Calculated properties

When MnVO3 in Cc is calculated with r2SCAN+U, the density is 4.93 g/cm^3 and the decomposition energy (negative if stable) is 64 meV atom⁻¹.
When spinel MnO2 is calculated with r2SCAN+U, the maximum local moment m_max is 2.70 Bohr magnetons. In experiments on MnO2 (rutile, P42/mnm), the ordered moment is 2.34 μB (for Mn, neutron scattering).